Simulation summary

Q: What does r²SCAN give for YB6 (yttrium boride) (Pm-3m)?
A: The energy of formation is -0.46 eV/atom.

Task: estimate the HSE06, corrected for spin-orbit coupling result for La4FeSb2Se10 (Pbcm).
Answer: calculated band gap 1.83 eV

Q: What does LDA give for trigonal Li2ZrF6?
A: The lattice constant a is 4.851 Å and the lattice constant c is 4.560 Å.
In the lab, it shows a = 4.98, c = 4.66 Å.

Task: estimate the r2SCAN+rVV10 result for Bi2MnTe4 (bismuth manganese telluride) (R-3m) (remark: without LO-TO splitting).
Answer: top optical phonon 157 cm-1

Task: estimate the B3LYP result for C15 ZrMo2 (Fd-3m).
Answer: isotropic shear modulus 55.2 GPa, isotropic Young's modulus 151 GPa, isotropic Poisson's ratio 0.370, elastic constant C11 252 GPa, elastic constant C12 164 GPa and elastic constant C13 164 GPa
Experimentally, it has a shear modulus of 66.1 GPa (C15 Laves, polycrystal, corrected for porosity, sample contains 5% Mo, pulse-echo ultrasound).

Task: estimate the r2SCAN+D4 result for zinc-blende InP (F-43m).
Answer: TO phonon at Γ 300 cm⁻¹
When InP (F-43m) is measured, the zone-centre TO phonon is 307 cm⁻¹ (zincblende, 298 K).

Q: What does BEEF-vdW give for LiOH (P4/nmm)?
A: The volume is 10.1 Å³/atom.
In the lab, it shows a volume of 9.08 Å³/atom (diffraction).

Q: What does r2SCAN0 give for ZrSeS (P3m1) (structure relaxed with r2SCAN+rVV10)?
A: The calculated band gap is 2.19 eV.
Experimentally, ZrSeS (P-3m1) has a band gap of 1.46 eV (single crystal, n-type, approximate).

Task: estimate the r²SCAN result for HoFeO3 (Pnma) (remark: 4f moments left out).
Answer: spin moment of Fe 3.80 μB
Experiment gives it an ordered moment of 4.6 μB (for Fe, neutron diffraction).

Q: What does optB88-vdW give for Rb2Cu2TiS4 (rubidium copper titanium sulfide) (P4_2/mcm)?
A: The lattice constant a is 5.604 Å and the lattice constant c is 13.164 Å.
Experiment gives Rb2Cu2TiS4 (P42/mcm) a = 5.605, c = 13.154 Å (153 K, X-ray diffraction).

Task: estimate the optB86b-vdW result for Nd3Ni13B2 (neodymium nickel boride) (P6/mmm).
Answer: volume 13.1 Å³/atom
As measured, Nd3Ni13B2 (P6/mmm) has a volume of 13.14 Å³/atom (diffraction).

Q: What does HSE06+D3 give for brucite Mg(OH)2 (remark: of the electrons alone, at long wavelengths)?
A: The refractive index is 1.57 and the birefringence is 0.00743.
As measured, it has a refractive index of 1.58 (brucite, at 589 nm) and a size of the birefringence of 0.02 (brucite, at 589 nm, uniaxial positive).

Task: estimate the r2SCAN+D4 result for Heusler Ru2TiSn (Fm-3m).
Answer: calculated band gap 0.14 eV

Task: estimate the RPBE result for Gd-211 (BaGd2CuO5).
Answer: lattice constant a 12.479 Å, lattice constant b 5.812 Å and lattice constant c 7.444 Å
As measured, it has a = 12.321, b = 5.724, c = 7.226 Å (diffraction, on the paper's own axes).

Q: What does RPA give for rock-salt ScN (Fm-3m) (on the r2SCAN structure)?
A: The cohesive energy is 6.45 eV per atom.
In experiments on it, the cohesive energy is 6.7 eV per atom (rock-salt).

Q: What does GGA-PBE give for MgGa2S4 (C2/c)?
A: The electronic permittivity is 5.60.

Q: What does r2SCAN with independent particles and HSE06's gap, at 589 nm give for zircon-type YVO4 (using the r²SCAN-relaxed structure)?
A: The refractive index is 2.08 and the birefringence is 0.182.
In experiments on it, the refractive index is 2.1 (tetragonal, single crystal, average index) and the size of the birefringence is 0.2268 (single crystal, at 589 nm, positive uniaxial).

Task: estimate the HSE06+D3 result for Rb3Sb2Br9 (P-3m1).
Answer: calculated band gap 2.29 eV
When it is measured, the optical gap is 2.48 eV (at an unstated temperature).

Q: What does PBE0 give for KCN (Pmmn) (remark: in the model cell's axes, which needn't be the real crystal's)?
A: The elastic constant C11 is 26.2 GPa, the elastic constant C12 is 4.4 GPa, the elastic constant C13 is 17.0 GPa, the elastic constant C33 is 37.4 GPa, the elastic constant C44 is 2.2 GPa and the elastic constant C66 is 4.9 GPa.

Q: What does HSE06+D3 give for Nd10OSe14 (I41/acd)?
A: The lattice constant a is 15.424 Å and the lattice constant c is 20.401 Å.
Experimentally, it has a = 15.598, c = 20.629 Å (293 K, diffraction).

Q: What does evGW0 give for ZrSe3 (zirconium selenide) (P2_1/m) (structure relaxed with r2SCAN+rVV10)?
A: The calculated band gap is 1.40 eV.
When ZrSe3 (P21/m) is measured, the optical gap is 1.2 eV (ZrSe3 type, optical absorption).

Q: What does PBE0 give for B2 MgAg (Pm-3m)?
A: The energy of formation is -0.23 eV/atom.
Measurements on it find a formation enthalpy of -9.2 kcal/mol (298 K).

Task: estimate the HSE06+D3 result for ReSi (rhenium silicide) (P2_13).
Answer: volume 13.0 Å³/atom
Experiment gives it a volume of 13.61 Å³/atom (diffraction).

Q: What does r2SCAN+rVV10 give for FeGe2 (iron germanide) (I4/mcm) (remark: in its own antiferromagnetic order)?
A: The net moment is 0.00 μB/atom.

Q: What does GGA-PBEsol give for CuAs2O4 (P4_2/mbc) (remark: in its own antiferromagnetic order)?
A: The net moment is 0.00 μB/atom.
Experiment gives it a net moment of 0.15 μB/atom (at 1.85 K, by SQUID magnetometry, on randomly oriented crystals).

Q: What does B3LYP give for Pb4Ga4GeS12 (P-42_1c)?
A: The volume is 26.6 Å³/atom.
In the lab, it shows a volume of 23.43 Å³/atom (293 K, diffraction).

Task: estimate the optB86b-vdW result for perovskite BaZrS3.
Answer: energy of formation -1.98 eV/atom

Task: estimate the r²SCAN result for Ag7PbP3S12 (P2_1/c).
Answer: lattice constant a 10.866 Å, lattice constant b 9.927 Å, lattice constant c 21.347 Å and cell angle β 118.97 degrees

Q: What does GGA-PBE give for KYbSiS4 (P2_1)?
A: The volume is 25.5 Å³/atom.
In experiments on it, the volume is 24.10 Å³/atom (298 K, diffraction).

Task: estimate the PET-OMat, harmonic, on a structure that the potential relaxed and DFT didn't result for inverse spinel NiFe2O4 (Imma) (remark: without LO-TO splitting).
Answer: top optical phonon 674 cm-1
Experiment gives NiFe2O4 (inverse spinel, Fd-3m) a highest zone-centre phonon of 704 cm⁻¹ (single crystal, 300 K, polarized Raman spectroscopy).

Task: estimate the GGA-PBE result for Ni2ZrSn (Fm-3m).
Answer: longitudinal speed of sound 4.93 km/s, transverse speed of sound 2.32 km/s and Debye temperature 306 K
As measured, it has a Debye temperature of 318 K (Heusler).

Task: estimate the GGA-PBE result for NdGaO3 (Pnma).
Answer: volume 12.0 Å³/atom
In experiments on it, the volume is 11.44 Å³/atom (diffraction).